Simulation summary

Q: What does r2SCAN give for B19 MoIr [Pmma]?
A: The volume is 14.7 Å³ per atom.
Experimentally, it has a volume of 14.64 Å³/atom (diffraction).

Q: What does AM05 give for NbMo [Pm-3m] (remark: doubtful: it includes the strain energy of another functional's geometry)?
A: The energy relative to the Imm2 structure is -27.63 meV/atom.

Q: What does r2SCAN give for LaTaN2O [P21/c]?
A: The theoretical band gap is 1.74 eV.
Measurements on LaTaN2O (perovskite) find an optical gap of 2.0 eV (powder, 298 K, diffuse reflectance onset).

Task: estimate the rVV10 result for C4H8N10O8 [No. 2] ((010)-plane biaxial strain: -1.6%) (remark: doubtful).
Answer: mean electron effective mass 4.53 electron masses

Task: estimate the PBEsol result for NaAgO2 [Cmcm] (remark: without LO-TO splitting).
Answer: highest zone-center phonon frequency 588 cm⁻¹

Task: estimate the HSE12 result for Mg2TiO4 [Imma] (at 12 GPa).
Answer: theoretical band gap 5.74 eV

Task: estimate the PBEsol result for BaCuZn2 [No. 166].
Answer: reflectance at 589 nm 72.02 %, refractive index at 589 nm 1.149, extinction coefficient at 589 nm 3.436, refractive index at 193 nm 0.736 and extinction coefficient at 193 nm 1.443

Task: estimate the HSE06 result for Mg2Hg3ZnS6 [No. 156] (under 2 GPa pressure).
Answer: lattice constant a 4.031 Å, lattice constant c 19.75 Å, density 5.427 g/cm³, mean distance to the nearest neighbour 2.443 Å, shortest distance from Hg to its first shell of neighbours 2.517 Å and longest distance from Hg to its first shell of neighbours 2.527 Å

Q: What does r2SCAN give for Cs2AlH4F [No. 123]?
A: The formation energy is -0.94 eV per atom.

Q: What does PBEsol give for BiGa2AlN4 [No. 82]?
A: The mean electron effective mass is 0.54 electron masses.

Task: estimate the optB88-vdW result for MnPbSb2O8 [No. 65] (using the MnSnSb2O8 cell parameters).
Answer: net magnetic moment 0.38 μB per atom

Task: estimate the TASK result for Hg2Be4S3Se3 [P3m1].
Answer: theoretical band gap 1.92 eV

Q: What does HSE06 give for NaCl-type PuSb?
A: The volume is 31.8 Å³ per atom.
Measurements on it find a volume of 30.39 Å³/atom (diffraction).

Task: estimate the HSE12s result for Mo2CrTiN4 [No. 164].
Answer: elastic constant C33 814.5 GPa, elastic constant C44 224.6 GPa, Poisson's ratio (Hill average) 0.227, longitudinal speed of sound in a polycrystal 9.152 km/s, transverse speed of sound in a polycrystal 5.440 km/s and elastic Debye temperature 851.3 K

Task: estimate the r²SCAN+rVV10 result for ordered W0.5Mo0.5S0.25Se1.75 [No. 156] ((0001)-plane biaxial strain: +1%).
Answer: lattice constant a 3.323 Å, lattice constant c 25.97 Å, density 7.652 g/cm³, mean distance to the nearest neighbour 2.520 Å, shortest distance from S to its first shell of neighbours 2.433 Å and longest distance from S to its first shell of neighbours 2.433 Å

Task: estimate the HSE06 result for Ag5F4Cl [I4/m].
Answer: theoretical smallest direct gap 1.974 eV

Task: estimate the r2SCAN result for Ca2Ni2O5 [No. 123] ((110)-plane biaxial strain: +1.2%).
Answer: density of states within about 0.2 eV of the Fermi level 0.426 states/eV per atom, energy relative to the unstrained cell 2.906 meV/atom and mean in-plane stress, positive in tension 3.494 GPa

Q: What does N12 give for NiMoO4 [No. 63] (magnetic configuration: parallel)?
A: The volume is 12.4 Å³ per atom.

Task: estimate the HSE03 result for TlFeSe2 [C2/m] (-1% uniaxial strain along [010]) (remark: not the ground state; doubtful: this method may have relaxed the cell to another structure than the given one).
Answer: density of states within about 0.2 eV of the Fermi level 0.292 states/eV per atom

Q: What does vdW-DF3-opt2 give for Sr2WO4 [No. 139] ((100) plane strained biaxially by +3%, remaining dimensions unchanged)?
A: The theoretical band gap is 0.00 eV.

Q: What does LDA give for GaBN2 [No. 115]?
A: The hole mass (harmonic mean over directions) is 0.546 m_e.

Task: estimate the LDA (VWN) result for V3Ag [No. 221] (under 5 GPa pressure).
Answer: density of states within about 0.2 eV of the Fermi level 1.643 states/eV per atom and mean Fermi velocity 2.456 10⁵ m/s

Q: What does r2SCAN give for ScCr4C4 [No. 87] (under 4 GPa pressure)?
A: The volume is 10.1 Å³ per atom.

Q: What does HSE12s give for AlGa3TeSeS2 [P1]?
A: The theoretical band gap is 1.77 eV.

Task: estimate the PET-OMAD-S (machine-learned potential) result for ordered Ta0.5Nb0.5Al3 [No. 38].
Answer: shear modulus (Hill average) 86.18 GPa, Young's modulus (Hill average) 208.9 GPa, highest zone-centre vibration of the computed cell 380.6 cm⁻¹, energy relative to the P4/mmm order -0.411 meV/atom, Poisson's ratio (Hill average) 0.212 and longitudinal speed of sound in a polycrystal 6.381 km/s

Task: estimate the r2SCAN result for Hf2PdSi2 [No. 12].
Answer: density 10.45 g/cm³, mean distance to the nearest neighbour 2.508 Å, lattice constant a 10.18 Å, lattice constant b 3.912 Å, lattice constant c 9.418 Å and β of the conventional cell 118.3 °

Q: What does r2SCAN give for W4IrPtNi2Al8 [No. 42] (remark: doubtful: two programs disagree under PBEsol)?
A: The extinction coefficient at 589 nm is 3.317.

Task: estimate the HSE06@PBE result for In4GaAlN6 [No. 143] (sheared by +4.5% between the [11-20] and [1-100] axes).
Answer: theoretical smallest direct gap 1.308 eV

Q: What does MACE-MPA-0+D3(BJ) (machine-learned potential) give for Hg2Zn5Te7 [No. 119] (remark: without LO-TO splitting)?
A: The highest zone-center phonon frequency is 184 cm⁻¹.

Task: estimate the PBEsol+U result for In2SnF6 [No. 12].
Answer: theoretical smallest direct gap 2.209 eV

Q: What does r2SCAN give for Ti3Mo3CN2 [No. 157] (using the Zr3Ti3CN2 cell parameters)?
A: The density of states within about 0.2 eV of the Fermi level is 0.430 states/eV per atom.

Q: What does PBEsol give for RuGa2 [No. 70] (using the FeGa2 cell parameters)?
A: The theoretical band gap is 0.28 eV.
In experiments on unstrained RuGa2 (Fddd), the optical gap is 0.85 eV (300 K, direct).